First-principles data

We ran r2SCAN meta-GGA on cesium pentafluoroaluminate in #123 and found that its calculated V(dE_g/dV) is -3.21 eV, its bandgap shift per unit pressure is 119.3 meV per GPa and its calculated derivative of the smallest direct bandgap with respect to ln V is -3.91 eV.
When SrMnO2 in #166 is calculated with r²SCAN+U, the total magnetic moment per atom is 0.00 Bohr magnetons per atom.
When FeBr2·2H2O in #12 is calculated with r²SCAN+U+rVV10, the volume per atom is 13.8 Å^3/atom.
We ran r²SCAN+rVV10 on Pb3InTe4 in #225 and found that its total magnetic moment per atom is 0.00 Bohr magnetons per atom.
We ran r2SCAN meta-GGA on LaMn12B6 in C2/m and found that its maximum local magnetic moment is 2.93 Bohr magnetons, its μ_0M_s is 0.00 T, its absolute DOS spin polarization at EF is 0.0 % and its energy of the lowest non-ferromagnetic order relative to the ferromagnetic state is -123 meV per magnetic atom.
When ZrAuGa in #216 is calculated with HSE06 hybrid DFT, the total magnetic moment per atom is 0.00 Bohr magnetons per atom.
We ran PBEsol+U+V (U and V by linear response) on Cs2CrI4 in Cmce (element: Cr) and found that its maximum local magnetic moment (PBEsol+U+V) is 3.82 Bohr magnetons.
When CaMgRhH5 in #129 is calculated with r2SCAN meta-GGA, the total magnetic moment per atom is 0.00 Bohr magnetons per atom.
When In2TeSe2 in #109 is calculated with r²SCAN+rVV10, the formation energy per atom is -0.58 eV/atom.
We ran r²SCAN+rVV10 on PbMn2ThO6 in Pmc21 and found that its formation energy per atom is -2.56 eV/atom.
Measurements on CoB (Pnma) find a volume of 7.86 Å³/atom (diffraction). We ran GGA-PBEsol on cobalt monoboride in #62 (compare: elements) and found that its V0 (PBEsol) is 7.52 Å^3/atom and its PBEsol formation energy is -0.481 eV/atom.
When YFeN2 in #129 is calculated with r2SCAN meta-GGA, the total magnetic moment per atom is 0.00 Bohr magnetons per atom.
When CsVWO6 in #11 is calculated with r2SCAN meta-GGA, the total magnetic moment per atom is 0.00 Bohr magnetons per atom.
We ran r2SCAN meta-GGA on NiReO4 in #12 and found that its volume per atom is 10.3 Å^3/atom.
When GdScBe2Si2 in #164 is calculated with r2SCAN meta-GGA, the total magnetic moment per atom is 1.27 Bohr magnetons per atom.
When Zr3N2S2Cl2 in #164 is calculated with r²SCAN+rVV10, the formation energy per atom is -2.05 eV/atom.
We ran r2SCAN meta-GGA on MgAu3 in #139 and found that its formation energy per atom is -0.40 eV/atom.
As measured, BaTe (Fm-3m) has a density of 5.13 g/cm³ (298 K) and a cohesive energy of 707 kJ/mol (heats of formation). We ran r2SCAN meta-GGA on rock-salt BaTe in Fm-3m and found that its mass per unit volume is 4.99 g/cm³, its decomposition energy (negative if stable) is -311 meV per atom and its cohesion energy is 4.27 eV/atom.
When L21 Ir2MnSi is calculated with GGA-PBE, the total magnetic moment per atom is 1.25 Bohr magnetons per atom.
Experimentally, TaPt2 (Cmcm) has a volume of 15.90 Å³/atom (diffraction). When TaPt2 in #63 is calculated with r2SCAN meta-GGA, the volume per atom is 16.1 Å^3/atom.
We ran r²SCANh on Na2SrTa2O7 in #139 and found that its calculated direct band gap is 3.89 eV, its mass per unit volume is 6.35 g/cm³ and its decomposition energy (negative if stable) is 16 meV per atom.
When BaMgSnS4 in Ama2 is calculated with r2SCAN meta-GGA, the ε_elec from r2SCAN is 4.49.
We ran r2SCAN meta-GGA on Cs2CuAgC4 in I4/mmm and found that its total magnetic moment per atom is 0.00 Bohr magnetons per atom.
When Fr5Co2O7 in Fmm2 is calculated with r²SCAN+U, the formation energy per atom is -1.24 eV/atom.